crystal, space group, case, theory, remark, result, measured
La₂CoIr₃B₄C₂, P4₂/nnm, -, PBEsol, -, ΔH_f -0.53 eV/atom, -
IrNiPd4, Amm2, +0.75% biaxial strain in the (001) plane, r2SCAN, -, magnetic moment per atom 0.49 Bohr magnetons per atom, -
Cu₆Si₂O₇, C2/m, -, r2SCAN+rVV10, doubtful: it includes the strain energy of another functional's geometry, ΔH_f -1.36 eV/atom, -
O3-NaScO₂, -, -, r2SCAN, -, electron effective mass 1.13 m_e, -
Ru₂Co₃Ni, Pm, pressure: 4.5 GPa, PBEsol, -, atomic volume 11.2 Å3/atom, -
RbTlZn2P2, P-3m1, -, PBEsol, -, lattice constant a 4.033 angstrom; unit cell dimension c 10.24 angstrom; volumetric mass density 5.553 g cm⁻³; mean nearest-neighbour (NN) spacing 2.694 angstrom, -
TiZrVTe₆, Cm, -, rVV10, -, atomic volume 28.8 Å3/atom, -
CH₃F₂NOS, P-1, pressure: 2 GPa, r2SCAN+D3(BJ), -, lattice constant a 4.852 angstrom; lattice parameter b 6.019 angstrom; unit cell dimension c 6.643 angstrom; volumetric mass density 2.172 g cm⁻³; mean nearest-neighbour (NN) spacing 1.308 angstrom; smallest first-neighbour distance of oxygen 1.414 angstrom, "CH3F2NOS (P-1): a = 5.22, b = 6.383, c = 7.041 Å (single crystal, 140 K, single-crystal X-ray diffraction, on the paper's own axes)"